Simulation summary

At the DFT (r2SCAN) level, orthorhombic Cu1 Lu1 S2 in Pnma shows a net spin moment of 0.0 μB per atom.
According to r²SCAN+rVV10, triclinic Mo7 Ru1 Se16 in P1 has a formation enthalpy of -0.7 eV atom⁻¹.
At the r²SCANh level, monoclinic B2 Bi1 H3 O14 Zn8 in C2 shows a volume per atom of 13 Å^3/atom.
At the the study of a defect in HSE06 (with r²SCAN+rVV10's lattice and size correction) level, a Ru dopant on a Mg site in monoclinic Mg1 Te3 Zn2 in Cc shows a depth of the defect donor level from the conduction band edge (HSE06 hybrid functional) of 2.02 eV, a defect acceptor ionization energy E_A − E_V calculated with HSE06 of 1.19 eV and a deepest defect transition level measured from the nearer of the VBM and CBM (HSE06) of 1.19 eV.
At the r²SCAN+rVV10 level, TlAgHgSe3 in Cm shows a net spin moment of 0.0 μB per atom.
At the a search for surface states (r²SCAN) level, rutile SnO2 in P4_2/mnm (remark: may differ on a face or cut of like energy) shows a theoretical extent of unoccupied surface states into the band gap of 0.00 eV, a theoretical in-gap extent of occupied surface states above the bulk VBM of 0.56 eV and a theoretical portion of the bandgap spanned by surface states of 0.56 eV.
At the a hydrogen-like model (on r²SCAN's band mass) level, a Zn dopant on a Ga site in tetragonal Be2 Cu1 Ga1 Te4 in I-4 (remark: a hydrogen-like estimate) shows an E_A − E_V of the dopant of 0.08 eV and a depth ΔE of the deepest defect level from the closer of E_c and E_v of 0.08 eV.
At the DFT (r2SCAN) level, the (0001) surface of trigonal Fe7 Ni2 in P-3m1 shows a γ_surf of 2.5 J m⁻².
At the r²SCAN+U level, monoclinic Ba5 Co4 Mn1 O14 in P2_1 (remark: the magnetic order is undecided) shows a net spin moment of 0.3 μB per atom.
At the DFT (r2SCAN) level, monoclinic Hg2 O5 Te1 in C2/c shows a formation enthalpy of -0.7 eV atom⁻¹.
According to optB86b-vdW, monoclinic La1 O1 Sb1 Se2 in P2_1/m has a volume per atom of 24 Å^3/atom.
At the DFT (r2SCAN) level, orthorhombic La1 Pm2 Si4 in Immm shows a formation enthalpy of -0.8 eV atom⁻¹.
According to DFT (r2SCAN), the (01-1) surface of triclinic S3 Sn1 Tl1 in P-1 has an ionization potential of 5.8 eV.
At the DFT (r2SCAN) level, monoclinic Ho1 O6 Ta1 Ti1 in P2_1/c (remark: 4f moments left out) shows a net spin moment of 0.0 μB per atom.
At the DFT (r2SCAN) level, the (201) surface of monoclinic In3 S5 Tl1 in C2/m shows an ionization potential of 6.1 eV.
At the r²SCAN with spin-orbit coupling, by independent particles and with the shift to HSE06's gap, where absorption reaches 1 per μm level, orthorhombic BiVO4 (gap: HSE06, wavelength: 589, thickness: 500) shows an E(α = 1 μm⁻¹) with SOC of 3.57 eV.
At the r²SCAN+rVV10 level, a neutral Sc vacancy in YScSe2 in R-3m shows a net magnetic moment of the vacancy supercell relative to the pristine supercell of 0.00 μ_B.
At the DFT (r2SCAN) level, the (012) surface of CaGeO3 perovskite in Pnma shows a γ_surf of 1.1 J m⁻².
According to HSE06+D3, LiAgIn2Te4 in I-4 has a theoretical band gap of 1.9 eV.
At the the study of adsorption in BEEF-vdW (on RPBE's structures) level, the (100) surface of cubic Ga1 Ni2 O4 in Fd-3m shows a BEEF-vdW ensemble spread of the H* binding energy of 0.20 eV.
At the DFT (r2SCAN) level, tetragonal Be35 C36 N72 Pb1 in I-42m shows a ρ_calc of 2.34 g/cc, a ΔE vs. competing phases of 67 meV/atom and a cohesive energy (E_coh) of 5.74 eV atom⁻¹.
At the DFT (r2SCAN) level, a neutral missing O atom in monoclinic O5 Ru2 in C2/c shows a net magnetic moment of the vacancy supercell relative to the pristine supercell of 0.00 μ_B.
According to r²SCAN+rVV10, rhombohedral In2 Mg3 Se6 in R-3m has a net spin moment of 0.0 μB per atom.
According to DFT (r2SCAN), tetragonal Cu2 Er1 Ge2 in I4/mmm has a volume per atom of 16 Å^3/atom.
According to DFT (r2SCAN), the (010) surface of orthorhombic Cu1 Ga2 In3 Rh6 in Cmmm has a γ_surf of 1.5 J m⁻².
According to DFT (r2SCAN), an interstitial O atom in L21 Ni2VGa has a binding energy for single-O insertion of 1.37 eV, an excess volume of the cell with one added O atom over the pristine cell of 14.4 Å^3 and a ΔM_tot of the cell on adding one O atom of 1.94 μ_B.
At the the study of a defect (r²SCAN, against HSE06's band edges) level, interstitial Cu in La3Ga5HfO14 in P321 shows a formation energy of the defect with the Fermi level at mid-gap, under growth conditions that favour it of 1.73 eV and an E_f(Cu_i) at E_F = E_VBM + E_g/2 with μ_Cu at its elemental value of 1.73 eV.
At the DFT (r2SCAN) level, alpha-BaZn2As2 in Pnma shows a volume per atom of 23 Å^3/atom. As measured, it has a volume of 23.19 Å³/atom (diffraction).
According to r²SCAN+rVV10, rhombohedral Cs2 Hg1 Pd2 in R-3m has a formation enthalpy of -0.2 eV atom⁻¹.
At the DFT (r2SCAN) level, triclinic Bi17 O36 V1 Y6 in P1 shows a ρ_calc of 7.66 g/cc and a cohesive energy (E_coh) of 4.76 eV atom⁻¹.
At the r²SCAN+rVV10 level, Sm16MoZn7Sb32 in I-42m shows a volume per atom of 27 Å^3/atom.
At the DFT (r2SCAN) level, TiAl2 in Cmmm shows a ρ_calc of 3.59 g/cc, a ΔE vs. competing phases of -17 meV/atom, a cohesive energy (E_coh) of 4.42 eV atom⁻¹ and a DOS at the Fermi level of 0.36 per eV per atom. Experiment gives TiAl2 (I41/amd) a density of 3.512 g/cm³ (X-ray density).